DFT (r2SCAN) run on Co2SbZn (space group No. 164) finished: volume = 17.4 Å³ per atom
DFT (r2SCAN) run on ScMo3 (space group P3m1) finished: volume = 17.6 Å³ per atom
DFT (r2SCAN) run on Pt2Si (space group No. 139) finished: volume = 15.4 Å³ per atom [measured: volume 15.49 Å³/atom (diffraction)]
DFT (r2SCAN) run on ZrSb2 (space group I4/mcm) finished: volume = 24.5 Å³ per atom [measured: ZrSb2 (Pnnm): volume 24.13 Å³/atom (diffraction)]
DFT (r2SCAN) run on BaO3Th (space group No. 62) finished: volume = 18.3 Å³ per atom [measured: BaO3Th (Pm-3m): volume 17.98 Å³/atom (diffraction)]
r²SCAN+rVV10 run on Bi2Mg5Te2 (space group No. 137) finished: volume = 31.9 Å³ per atom
r²SCAN+rVV10 run on BaPb2TeSe2 (space group P-3m1) finished: volume = 33.0 Å³ per atom
DFT (r2SCAN) run on CaMgP2Zn (space group No. 10) finished: volume = 20.2 Å³ per atom
r²SCAN+D4 run on Br4Nb3Te2 (space group No. 2) finished: volume = 27.1 Å³ per atom
r²SCAN+rVV10 run on ScTe (space group No. 132) finished: volume = 25.2 Å³ per atom [measured: ScTe (P63/mmc): volume 24.71 Å³/atom (293 K, diffraction)]
DFT (r2SCAN) run on AuCo4Fe6Ga (space group No. 123) finished: volume = 12.2 Å³ per atom
r²SCAN+rVV10 run on Ca2Cl5Cu (space group No. 2) finished: volume = 25.0 Å³ per atom
DFT (r2SCAN) run on Ge2Rh3Yb (space group No. 74) finished: volume = 16.7 Å³ per atom
DFT (r2SCAN) run on MoO32Rb3Re3Ru4Sr5 (space group No. 81) finished: volume = 15.8 Å³ per atom
r²SCAN+rVV10 run on CaCu2S4Si (space group No. 121) finished: volume = 19.2 Å³ per atom
DFT (r2SCAN) run on FeGe3Ru (space group No. 116) finished: volume = 14.5 Å³ per atom